Calculations on lead metatantalate (P4/mmm, tetragonal) (uniaxial strain ∥ [001]: +2.25%, transverse dimensions constant) with GGA-PBEsol (remark: doubtful: two programs disagree under PBEsol) yield a lowest zone-center optical phonon frequency (negative if imaginary) of -79.17 cm⁻¹. With GGA-PBEsol, we obtain for Ruddlesden-Popper Ba2SnO4 (I4/mmm) (+1.6% biaxial strain in the (001) plane, other dimensions held) a lowest zone-center optical phonon frequency (negative if imaginary) of 78.12 cm⁻¹, an average electronic part of the relative permittivity of 4.412, a zero-frequency electronic refractive index (directional average) of 2.101 and a double refraction (ne − no) of 0.030. Calculations on NiRhAl2 (R3m) (on the lattice of NiAgAl2) with r2SCAN meta-GGA yield a lowest zone-center optical phonon frequency (negative if imaginary) of 69.88 cm⁻¹. With r2SCAN+rVV10, we obtain for 2H-tungsten ditelluride ((0001) biaxial strain, ε = +0.8%) a lowest zone-center optical phonon frequency (negative if imaginary) of 21.54 cm⁻¹. With WC, we obtain for Au3VSe4 (P-43m) a lowest zone-center optical phonon frequency (negative if imaginary) of 31.45 cm⁻¹. With GGA-PBEsol, we obtain for MgCa2N2 (C2/m, monoclinic) ((001) biaxial strain, ε = -0.5%) a lowest zone-center optical phonon frequency (negative if imaginary) of 147.7 cm⁻¹. With GGA-PBEsol, we obtain for YGaCO (R-3m) (-1.5% uniaxial strain along [1-100]) a lowest zone-center optical phonon frequency (negative if imaginary) of 87.50 cm⁻¹, an average electronic part of the relative permittivity of 8.312 and a zero-frequency electronic refractive index (directional average) of 2.883. Calculations on MgCo3C (Pm-3m, cubic) (with the lattice vectors of Co3ZnC) with GGA-PBEsol yield a lowest zone-center optical phonon frequency (negative if imaginary) of 170.9 cm⁻¹. Calculations on Cu3Au-type InNi3 (-2.4% [001] uniaxial strain) with MACE-MPA-0 (machine-learned potential) yield a lowest zone-center optical phonon frequency (negative if imaginary) of 115.8 cm⁻¹. With GGA-PBEsol, we obtain for CV2 (P-3m1, trigonal) (under +3.6% shear between [0001] and [1-100]) a lowest zone-center optical phonon frequency (negative if imaginary) of 213.1 cm⁻¹. With r2SCAN meta-GGA, we obtain for GaAuLaCd (F-43m, cubic) a lowest zone-center optical phonon frequency (negative if imaginary) of 74.40 cm⁻¹. Calculations on ZrAg2KCsS4 (P2, monoclinic) ((010) biaxial strain, ε = +2.4%) with r2SCAN meta-GGA yield a lowest zone-center optical phonon frequency (negative if imaginary) of 16.45 cm⁻¹, an average electronic part of the relative permittivity of 4.168 and a zero-frequency electronic refractive index (directional average) of 2.042. Calculations on nitrogen dioxide (P-1, triclinic) (P = 2 GPa) with HSE06+D3 yield a lowest zone-center optical phonon frequency (negative if imaginary) of 87.57 cm⁻¹. With HSE06+D3(BJ), we obtain for MgZn2Cl6 (C2/m) a lowest zone-center optical phonon frequency (negative if imaginary) of 62.94 cm⁻¹. Calculations on rock-salt calcium oxide (Fm-3m, cubic) (+1.6% [110] uniaxial strain) with GGA-PBEsol yield a lowest zone-center optical phonon frequency (negative if imaginary) of 260.3 cm⁻¹, an average electronic part of the relative permittivity of 3.849 and a zero-frequency electronic refractive index (directional average) of 1.962. In the lab, unstrained CaO (NaCl type, Fm-3m) shows an electronic permittivity of 3.28. In the lab, unstrained CaO (cubic, Fm-3m) shows a refractive index of 1.838 (at 589 nm, 298 K). With GGA-PBEsol, we obtain for AlB4N5 (Imm2, orthorhombic) (P = 3 GPa) a lowest zone-center optical phonon frequency (negative if imaginary) of 292.2 cm⁻¹, a direction-averaged lattice contribution to the thermal conductivity at 300 K of 211.6 W m⁻¹ K⁻¹ and a mean phonon thermal conductivity κph at 300 K, excluding phonon-isotope scattering of 240.5 W m⁻¹ K⁻¹. Calculations on L12 Pt3Zn with HSE06 hybrid DFT yield a lowest zone-center optical phonon frequency (negative if imaginary) of 111.7 cm⁻¹. Calculations on Ta4Al2CN (P-3m1) with PET-OMat-S (machine-learned potential) yield a lowest zone-center optical phonon frequency (negative if imaginary) of 59.87 cm⁻¹. Calculations on Bi2TlAl (I-42d, tetragonal) with GGA-PBEsol yield a lowest zone-center optical phonon frequency (negative if imaginary) of 13.01 cm⁻¹. Calculations on zinc indium selenide (P-42m, tetragonal) with HISS yield a lowest zone-center optical phonon frequency (negative if imaginary) of 60.30 cm⁻¹. Calculations on Cu3AuNi2 (P4/mmm, tetragonal) with r2SCAN meta-GGA yield a lowest zone-center optical phonon frequency (negative if imaginary) of 95.90 cm⁻¹. With MACE-MPA-0 (machine-learned potential), we obtain for MoWV6 (Amm2, orthorhombic) a lowest zone-center optical phonon frequency (negative if imaginary) of 150.4 cm⁻¹. Calculations on ZnMg3Si2O8 (Cm, monoclinic) with r2SCAN meta-GGA yield a lowest zone-center optical phonon frequency (negative if imaginary) of 79.51 cm⁻¹. Calculations on CuNb2CS2 (P3m1, trigonal) (P = 10 GPa) with SevenNet-0 (machine-learned potential) yield a lowest zone-center optical phonon frequency (negative if imaginary) of 83.30 cm⁻¹. Calculations on TiNb2Mg (P4/mmm, tetragonal) (with the lattice vectors of MgZr2Ti) with GGA-PBEsol yield a lowest zone-center optical phonon frequency (negative if imaginary) of 58.38 cm⁻¹. Calculations on Hf2CuAs3 (P-4m2, tetragonal) with HSE06 hybrid DFT yield a lowest zone-center optical phonon frequency (negative if imaginary) of 60.42 cm⁻¹. With SOGGA, we obtain for IrCa2H5 (I4mm, tetragonal) a lowest zone-center optical phonon frequency (negative if imaginary) of 154.9 cm⁻¹. Calculations on Ru2MgGe2 (I4/mmm, tetragonal) with HSE06 hybrid DFT yield a lowest zone-center optical phonon frequency (negative if imaginary) of 115.2 cm⁻¹. Calculations on Ruddlesden–Popper Ti2Sr3O7 (I4/mmm, tetragonal) ((001) biaxial strain, ε = +0.8%) with GGA-PBEsol yield a lowest zone-center optical phonon frequency (negative if imaginary) of 37.44 cm⁻¹, an average electronic part of the relative permittivity of 5.422, a zero-frequency electronic refractive index (directional average) of 2.329 and a double refraction (ne − no) of -0.045. Experimentally, unstrained Ti2Sr3O7 (I4/mmm) has an electronic permittivity of 4.7 (powder, infrared reflectivity fit). With WC, we obtain for PtS (P42/mmc) (-1% uniaxial strain along [100]) a lowest zone-center optical phonon frequency (negative if imaginary) of 105.1 cm⁻¹. With HISS, we obtain for ZrRh2Ga (I4/mmm) a lowest zone-center optical phonon frequency (negative if imaginary) of 151.2 cm⁻¹. Calculations on NbTa2CN2 (Pm, monoclinic) (under +1.5% shear between [100] and [010]) with GGA-PBEsol yield a lowest zone-center optical phonon frequency (negative if imaginary) of 131.1 cm⁻¹.